{"formula": "hexagonal ReB₄", "sg": "P6₃/mmc, #194", "xc": "RPBE, Reuss's bound, as under hydrostatic pressure", "bulk modulus [GPa]": 291}
{"formula": "orthorhombic MgNaF₃", "sg": "Pnma, #62", "observed": "bulk modulus = 75.7 GPa (orthorhombic perovskite, single crystal, 298 K, adiabatic)", "xc": "r²SCAN+D3", "bulk modulus [GPa]": 81}
{"formula": "InVO4", "sg": "Cmcm", "observed": "bulk modulus = 69 GPa (powder, synchrotron X-ray diffraction in a diamond-anvil cell)", "xc": "vdW-DF2, Reuss's bound, as under hydrostatic pressure", "bulk modulus [GPa]": 69}
{"formula": "rhombohedral V₂O₃", "observed": "bulk modulus = 167.82 GPa (α-Al2O3 type (trigonal), single crystal, 298 K, isothermal, Hill average, ultrasonic pulse)", "xc": "BLYP", "bulk modulus [GPa]": 194}